BC₂P in P222₁, No. 17, -2.4% [100] uniaxial strain by GLLB-SC -> theoretical direct band gap 1.373 eV
Hf₄ZrSe₁₀, 2D form by LDA -> theoretical direct band gap 0.534 eV
ThZr₂O₆ in C2/m, No. 12, cell parameters taken from ThTi₂O₆ by PBEsol -> theoretical direct band gap 4.548 eV
AlIn₃P₄ in P4̄3m, No. 215 by PBE0 -> theoretical direct band gap 2.876 eV [expt.: AlIn3P4 (alloy, P63mc): band gap = 2.05 eV (nanostructure, 300 K, cathodoluminescence)]
Sc2AlN3 in P-3m1, +3% uniaxial strain along [1-100], other dimensions held by HSE06 -> theoretical direct band gap 3.065 eV
LuBiSc₂O₆ in R32, No. 155 by r2SCAN -> theoretical direct band gap 2.069 eV
Mg₂HfZrO₆ in I4/m, No. 87 by PBEsol -> theoretical direct band gap 2.041 eV
ZrSi₂O₆ in C222, No. 21 by MS2 -> theoretical direct band gap 5.606 eV
In₃GaS₆ in R3, No. 146, +1.5% [112̄0] uniaxial strain by GW (G₀W₀@PBEsol) (remark: doubtful: the step to a band edge, which was taken from another method's bands, may not hold here) -> theoretical direct band gap 0.815 eV
α-cristobalite SiO₂ in P4₁2₁2, No. 92 by WC -> theoretical direct band gap 5.632 eV [expt.: SiO2 (P42/mnm): optical gap = 8.75 eV (single crystal, 290 K, optical absorption threshold)]
InGaAl₂O₆ in P3̄m1, No. 164 by PBE0@PBE -> theoretical direct band gap 5.202 eV
Cd₂SSe in P3m1, No. 156, +2% [0001] uniaxial strain by revTPSS -> theoretical direct band gap 0.836 eV
Ge₅Si in P3m1, No. 156 by MS2 -> theoretical direct band gap 0.815 eV
LaScAl₂O₆ in Imm2, No. 44 by GW (G₀W₀@PBE) -> theoretical direct band gap 6.032 eV
HfZrTi₂O₈ in Cmm2, No. 35 by AM05 -> theoretical direct band gap 2.430 eV
BiSb3Te6, sheet, +3% biaxial strain in its plane by LAK -> theoretical direct band gap 0.958 eV
delta-GaSe in P63mc, +3% biaxial strain in the (0001) plane by PBE0@PBE -> theoretical direct band gap 1.347 eV [expt.: GaSe (P63mc): band gap = 3.5 eV (film, 1 layer, 77 K, scanning tunnelling spectroscopy)]
cubic BaTiO₃ in Pm3̄m, No. 221, +2% [001] uniaxial strain by LDA -> theoretical direct band gap 1.786 eV [expt.: unstrained BaTiO3 (Pm-3m): band gap = 3.41 eV (thermal gap from high-temperature equilibrium conductivity (above 600 C), conductivity minimum vs PO2)]
In₃Ga₄AlSe₈ in P3m1, No. 156 by PBE+D3(BJ) -> theoretical direct band gap 0.621 eV
zinc-blende GaN in F4̄3m, No. 216 by GW (G₀W₀@PBE) -> theoretical direct band gap 2.422 eV [expt.: band gap = 3.3 eV (zincblende, 0 K, direct)]
PtAs2 in Pa-3 by LDA (VWN) -> theoretical direct band gap 0.941 eV
zinc-blende BP, -4.5% [111] uniaxial strain by HSE06@PBE -> theoretical direct band gap 3.763 eV [expt.: BP (F-43m): smallest direct gap = 4.25 eV (film, photo- and electroreflectance)]
Mg₂CrMoO₈ in Amm2, No. 38 by HSE06 (remark: doubtful: the run may have ended in a false, metastable or unconverged electronic or spin state) -> theoretical direct band gap 3.889 eV
InGaZnO4 in R3m by PW91 -> theoretical direct band gap 1.287 eV [expt.: InGaZnO4 (R-3m): band gap = 3.5 eV (single crystal)]